First-principles data

## θ-NTa
PBE results
V/N: 11.0 Å³/atom
experiment: volume = 10.78 Å³/atom (diffraction)

## trigonal AuInSn2 in P-3m1
PBE results
V/N: 27.3 Å³/atom

## CsCl-type CoGa
r²SCAN results
density of electronic states g(E) within roughly 0.2 eV on either side of the Fermi level: 0.530 states/eV per atom
average v_F: 2.793 10⁵ m/s

## trigonal GaInSb2 in P3m1
PW91 results
formation energy from the elements: -0.13 eV atom⁻¹

## Li3PSeS3 in Aem2
MACE-MPA-0+D3(BJ) (machine-learned potential) results
formation energy from the elements: -0.97 eV atom⁻¹

## trigonal SSeTeZn3 in P3m1, biaxial ε_∥ = -1.5%, (11-20) plane
PBE results
conduction-band effective mass: 0.11 m_0

## trigonal AgAsClIn in P3m1, biaxial ε_∥ = -2%, (0001) plane
PET-MAD-S 1.6 (machine-learned potential) results
remark: without LO-TO splitting
top zone-centre optical mode: 244 1/cm

## cubic CaO3Ti, at p = 8 GPa
CHGNet 0.3.0 (machine-learned potential) results
V/N: 11.3 Å³/atom
experiment: CaO3Ti (Pnma) at ambient pressure: volume = 11.17 Å³/atom (298 K, diffraction)

## In5AlP5As in P3m1, +2.4% uniaxial strain along [1-100]
PBEsol results
V/N: 25.2 Å³/atom

## monoclinic O6PbSc2Zr in P2_1/c
PBE results
conduction-band effective mass: 0.58 m_0

## L10 FePt in P4/mmm, biaxial ε_∥ = +1.5%, (001) plane
PBEsol results
length of lattice vector a: 2.726 Å
c-axis lattice parameter: 3.657 Å
calculated density: 15.33 g cm⁻³
mean nearest-neighbour distance: 2.657 Å
d_min(Pt–first shell): 2.657 Å
longest Pt bond length in the first coordination shell: 2.726 Å
experiment: unstrained FePt (P4/mmm): a = 2.722, c = 3.7 Å (diffraction); unstrained FePt (tetraferroplatinum, P4/mmm): density = 15.07 g/cm³

## orthorhombic GeSiW in Fdd2
PBEsol results
calculated band gap: 0.00 eV

## cubic Mn2Te4Zn in Fd-3m, biaxial ε_∥ = -0.8%, (110) plane
PBE results
magnetic moment per atom: 1.12 Bohr magnetons per atom

## PtS in P42/mmc, -2% biaxial strain in the (001) plane
HSE06@PBE results
calculated band gap: 1.43 eV
experiment: unstrained PtS (tetragonal, B17, P42/mmc): optical gap = 0.8 eV (polycrystal)

## Co6AsP in C2, -1% biaxial strain in the (010) plane
PBEsol results
longest As bond length in the first coordination shell: 2.431 Å
ε_zz (z normal to the (010) plane): 1.151 %

## orthorhombic IrO4Ru in Cmmm
vdW-DF2 results
density of electronic states g(E) within roughly 0.2 eV on either side of the Fermi level: 0.520 states/eV per atom

## MgSnO2 in P4mm
HSE06@PBE results
calculated band gap: 2.23 eV

## trigonal Al2CCdGe in P3m1, cell parameters taken from ZnAl2CGe
PBE results
density of electronic states g(E) within roughly 0.2 eV on either side of the Fermi level: 0.472 states/eV per atom

## cubic C4Mo3Ta in Pm-3m, cell parameters taken from TaTi3C4
PBE results
incompressibility: 354 GPa

## hexagonal CMnMoN in P-6m2, [0001], [1-100] shear strain component = +2.25%
SevenNet-0 (machine-learned potential) results
E(ε) − E(0): -2.107 meV per atom
shearing stress (τ): 0.806 GPa

## 15R-ZnS in R3m, at 3 GPa
PBEsol results
volumetric change: -3.359 %

## W3MoSe8 in P-6m2, +0.75% uniaxial strain along [1-100]
rev-vdW-DF2 results
E(ε) − E(0): 0.628 meV per atom
σ (uniaxial, tension positive): 1.337 GPa

## cubic AuZr in Pm-3m
PBEsol results
mean nearest-neighbour distance: 2.931 Å
length of lattice vector a: 3.385 Å
avg. NN distance at the Zr site (8 neighbors): 2.931 Å

## trigonal As4BaCd4Sr in P-3m1, at p = 1 GPa
r²SCAN results
length of lattice vector a: 4.491 Å
c-axis lattice parameter: 15.09 Å
calculated density: 6.139 g cm⁻³
mean nearest-neighbour distance: 2.830 Å
d_min(Ba–first shell): 3.293 Å
longest Ba bond length in the first coordination shell: 3.293 Å

## rhombohedral AgLiO6Ta2 in R3
PBEsol results
remark: doubtful: it includes the strain energy of another functional's geometry
formation energy from the elements: -2.38 eV atom⁻¹

## cubic Ge3N4 in I-43d
PBE results
incompressibility: 179 GPa
experiment: Ge3N4 (γ, Fd-3m): bulk modulus = 296 GPa

## HfMoC in P3m1
PBEsol results
formation energy from the elements: -0.46 eV atom⁻¹

## trigonal GaIn2N6Sc3 in P3m1
PBEsol results
hole effective mass (harmonic mean over directions): 0.447 m_0

## orthorhombic Nb3Si8W in Immm
PBEsol results
density of electronic states g(E) within roughly 0.4 eV on either side of the Fermi level: 0.286 states/eV per atom

## CuPt-ordered AsGa2P in R3m, cell parameters taken from Al2PAs
PBE results
calculated band gap: 0.75 eV
experiment: unstrained GaP0.5As0.5 (alloy, F-43m): band gap = 2.05 eV

## hexagonal GdInO3
PBE+U results
formation energy from the elements: -2.94 eV atom⁻¹

## TaWRu3Co3 in P4mm, +1.5% biaxial strain in the (001) plane
PET-MAD-S 1.6 (machine-learned potential) results
V/N: 13.2 Å³/atom